Computed values

NiNb2O6 (Pbcn) by r²SCAN+U => site-projected magnetic moment of Ni 1.70 μ_B
monoclinic CrCsF6K2 (#14) by r²SCAN+U => site-projected magnetic moment of Cr 2.41 μ_B
monoclinic Ce2K3PuSe6 (#12) by r²SCAN+rVV10 => site-projected magnetic moment of Ce 1.02 μ_B, site-projected magnetic moment of Pu 4.83 μ_B
monoclinic Cl6Cu2MnNa (#15) by r²SCAN+U => site-projected magnetic moment of Cu -0.32 μ_B, site-projected magnetic moment of Mn 4.39 μ_B
orthorhombic Cd2F8MoNa (#65) by r²SCAN+U => site-projected magnetic moment of Mo 1.76 μ_B
rhombohedral CoCrN2 (#160) by r2SCAN => site-projected magnetic moment of Co 1.72 μ_B, site-projected magnetic moment of Cr -1.62 μ_B
tetragonal Ge2InY5 (#140) by r2SCAN => site-projected magnetic moment of In 0.03 μ_B
NaCdNpBr6 (P-31c) by r²SCAN+U => site-projected magnetic moment of Np 3.78 μ_B
KMnGa2(PO4)3·2H2O (C2/c) by r²SCAN+U => site-projected magnetic moment of Mn 4.18 μ_B
MoMn3B4 (Pm) by r2SCAN => site-projected magnetic moment of Mo -0.04 μ_B
rhombohedral BaCl6Pu (#148) by r²SCAN+U => site-projected magnetic moment of Pu 3.87 μ_B
CoV2F9 (C2) by r²SCAN+U => site-projected magnetic moment of Co 2.63 μ_B, site-projected magnetic moment of V 1.17 μ_B
Gd2(SO4)3 (R-3c) by r2SCAN => site-projected magnetic moment of Gd 6.86 μ_B
trigonal Br6CsIrNi (#149) by r²SCAN+U+rVV10 => site-projected magnetic moment of Ni 1.64 μ_B, site-projected magnetic moment of Br 0.04 μ_B
trigonal Mn2O6Rh (#162) by r²SCAN+U+rVV10 => site-projected magnetic moment of Mn 2.70 μ_B, site-projected magnetic moment of Rh -0.50 μ_B, site-projected magnetic moment of O -0.08 μ_B
Ca5Ga2Al (I4/mcm) by r2SCAN => site-projected magnetic moment of Al -0.05 μ_B
hexagonal At3V (#193) by r²SCAN+rVV10 => site-projected magnetic moment of V 2.13 μ_B, site-projected magnetic moment of At -0.08 μ_B
monoclinic CoNiPd (#12) by r2SCAN => site-projected magnetic moment of Co 2.12 μ_B, site-projected magnetic moment of Ni 0.85 μ_B, site-projected magnetic moment of Pd 0.28 μ_B
triclinic F8MoSn2Tl (#2) by r²SCAN+U => site-projected magnetic moment of Mo 1.76 μ_B
Ba2CuMgFe2F14 (C2/c) by r²SCAN+U => site-projected magnetic moment of Cu -0.80 μ_B, site-projected magnetic moment of Fe 4.06 μ_B
tetragonal CoFe2V (#123) by r2SCAN => site-projected magnetic moment of V -1.55 μ_B, site-projected magnetic moment of Fe 2.70 μ_B, site-projected magnetic moment of Co 1.87 μ_B
monoclinic Ca2IrLi3O6 (#12) by r2SCAN => site-projected magnetic moment of Ir 0.86 μ_B
EuOI (P4/nmm) by r²SCAN+rVV10 => site-projected magnetic moment of Eu 6.04 μ_B, site-projected magnetic moment of O -0.14 μ_B, site-projected magnetic moment of I -0.10 μ_B
CaFeO3 (R-3c) by r²SCAN+U => site-projected magnetic moment of Fe 3.48 μ_B, site-projected magnetic moment of O 0.06 μ_B; vs experiment: CaFeO3 (Pnma): ordered moment = 3.5 μB (for Fe, the larger of two Fe moments, in a spiral model, at 15 K, by neutron diffraction, on a powder)